How well do first-principles methods describe C18H10Cd2N4O12 (C2/m)?

### Volume
| source | value | notes |
|---|---|---|
| r²SCAN+rVV10 | 10.35 Å³/atom | calculated |
| expt. | 10.63 Å³/atom | 295 K, diffraction |